DFT results

compound & symmetry & system & experiment & method & theoretical band gap [eV] \\
\hline
YInCu$_{2}$O$_{4}$ & No. 166 & SL with (m, n) = (1, 1) & - & SG4 & 0.6 \\
YLu3Sb2Se2 & Cm & on the lattice of YLu3Sb2Te2 & - & HSE06 & 0.0 \\
ilmenite-type MgGeO3 & R-3 & +3% biaxial strain in the (10-10) plane & unstrained MgGeO3 (Pbca): optical gap = 5.68 eV (polycrystal, 295 K, diffuse reflectance) & LDA (VWN) & 3.6 \\
CdHgZn$_{2}$S$_{4}$ & No. 160 & - & - & HSE06 & 1.7 \\
K$_{2}$NaInF$_{6}$ & No. 87 & in the Rb$_{2}$NaInF$_{6}$ lattice & - & HSE06 & 7.5 \\
kesterite copper zinc tin selenide & - & - & band gap = 1.0 eV & HISS+SOC & 1.1 \\
Ba2Ag & I4/mcm & on the lattice of Ca2Ag & - & HSE06 & 0.0 \\
Cd$_{2}$PdPtH$_{8}$ & No. 12 & in the Ca$_{2}$PdPtH$_{8}$ lattice & - & HSE12+SOC & 2.4 \\
ZnAlNO & No. 26 & - & - & HSE06 & 3.4 \\
Nb3Au2 & I4/mmm & -1.2% biaxial strain in the (001) plane & - & mBEEF & 0.0 \\
V$_{2}$CGe MAX phase & - & - & band gap = 0 eV (MAX phase, a metal, no gap) & PBEsol+DMFT & 0.0 \\
NbAs2 & C2/m & -3% biaxial strain in the (100) plane & unstrained NbAs2 (C2/m): band gap = 0 eV (a metal, no gap) & rSCAN & 0.0 \\
CsInI2 & R-3m, #166 & - & - & LAK & 2.9 \\
MgAsSe$_{3}$ & No. 148 & - & - & HSE06+D3 & 2.5 \\
BiCuSeO & No. 129 & pressurized to 6 GPa & BiCuSeO (P4/nmm): optical gap = 0.8 eV (at room temperature, by diffuse reflectance, on a powder) & M05-2X & 4.3 \\
Zr$_{3}$InN & No. 221 & - & - & rVV10 & 0.0 \\
SnSiO$_{4}$ & No. 65 & - & - & CAM-B3LYP & 7.4 \\
Mg$_{3}$Zr & No. 65 & - & - & HSE06 & 0.0 \\
SnSi7 & P-43m & - & - & HSE06 & 0.7 \\
AlB2-type yttrium diboride & No. 191 & - & band gap = 0 eV (metallic, no gap) & HSE06 & 0.0 \\
SrCaAuSb & No. 216 & +1.5% uniaxial deformation along [100] & - & DD-r2SCANH & 0.8 \\
Pd$_{3}$In & No. 221 & - & - & PBEsol+DMFT & 0.0 \\
TaNbN & P-3m1 & - & - & r²SCAN & 0.0 \\
Rb$_{2}$KTlI$_{4}$ & No. 10 & -1.2% uniaxial deformation along [100] & - & LMBJ & 4.6 \\